At the r²SCAN level, potassium hydrosulfide [P1] shows a V/N of 21 A^3/atom.
At the HSE level, Al5N2AsSb2 [R3m] shows a V/N of 18 A^3/atom.
According to PET-OMat-S (machine-learned potential), Cd3N [P-6m2] has a V/N of 19 A^3/atom.
According to PET-OMat-S (machine-learned potential), Sr2MnZnO2Se2 [Cm] has a V/N of 22 A^3/atom.
At the r²SCAN+rVV10 level, ordered GaAs0.5Sb0.5 [P3m1] (at 2 GPa) shows a V/N of 25 A^3/atom.
Experimentally, GeTe (Fm-3m) at ambient pressure has a volume of 26.81 Å³/atom (diffraction). According to r²SCAN, rhombohedral germanium telluride (at 1 GPa) has a V/N of 27 A^3/atom.
In experiments on Ge (Fd-3m), the volume is 22.64 Å³/atom (298 K, diffraction). At the PET-OMat-S (machine-learned potential) level, 4H-Ge [P63/mmc] shows a V/N of 24 A^3/atom.
According to r²SCAN, RuCoNiAl3 [P4mm] (-2% biaxial strain in the (110) plane) has a V/N of 12 A^3/atom.
At the AM05 level, potassium hexafluororuthenate(V) [R-3] (remark: doubtful: it relaxed to a cell whose proportions differ from the given one's by over 8%) shows a V/N of 18 A^3/atom.
According to GGA-PBEsol, Sc2GaN3 [P-3m1] (-1% biaxial strain in the (0001) plane) has a V/N of 10 A^3/atom.
At the r²SCAN+rVV10 level, HfZr3Zn2In2 [I4mm] shows a V/N of 20 A^3/atom.
At the r²SCAN level, WV3C4 [Amm2] shows a V/N of 12 A^3/atom.
At the GGA-PBEsol level, Ta2RuCu [Cmmm] shows a V/N of 15 A^3/atom.
According to DFT-LDA, Sn4S2TeSe [Pm] has a V/N of 25 A^3/atom.
At the r²SCAN+SOC level, Mg2CuSi2 [P4/mbm] shows a V/N of 16 A^3/atom.
In experiments on IrMn (P4/mmm), the volume is 13.53 Å³/atom (diffraction). According to GGA-PBEsol, L10-ordered IrMn has a V/N of 13 A^3/atom.
At the optB88-vdW level, SrZn2F6 [P-31m] shows a V/N of 14 A^3/atom.
According to SevenNet-l3i5 (machine-learned potential), Bi4S3O4 [Amm2] has a V/N of 19 A^3/atom.
At the DFT-LDA level, RbI2 [C2/m] shows a V/N of 43 A^3/atom.
According to HSE, ordered CuInTe1.5S0.5 [C2] has a V/N of 28 A^3/atom.
According to rVV10, InGeCrF6 [P3] (+0.75% uniaxial strain along [11-20]) has a V/N of 16 A^3/atom.
According to BEEF-vdW, SrIrZn2 [Cm] has a V/N of 23 A^3/atom.
At the PET-MAD-S 1.6 (machine-learned potential) level, Sr2CuZn [Amm2] shows a V/N of 30 A^3/atom.
According to GGA-PBEsol, AgPbIrH6 [P3m1] has a V/N of 11 A^3/atom.
According to GGA-PBEsol, ordered MgS0.5Te0.5 [I-42d] has a V/N of 27 A^3/atom.
According to HISS+SOC, MoAl4 [I4/m] has a V/N of 15 A^3/atom.
According to OFR2, CdBeSSe [Pmn21] has a V/N of 21 A^3/atom.
When unstrained Cu3PSe4 (Pmn21) is measured, the volume is 20.45 Å³/atom (diffraction). At the SevenNet-l3i5 (machine-learned potential) level, Cu3PSe4 [P-43m] (-0.5% biaxial strain in the (001) plane) shows a V/N of 21 A^3/atom.
According to r²SCAN+rVV10, NiAl2 [I4/mcm] has a V/N of 13 A^3/atom.
At the PET-OMat-S (machine-learned potential) level, SrZrRhAl [F-43m] shows a V/N of 20 A^3/atom.
According to GGA-PBEsol, Sr2Cu [I4/mmm] has a V/N of 33 A^3/atom.
According to SG4, MnGaSi [I4/mmm] has a V/N of 13 A^3/atom.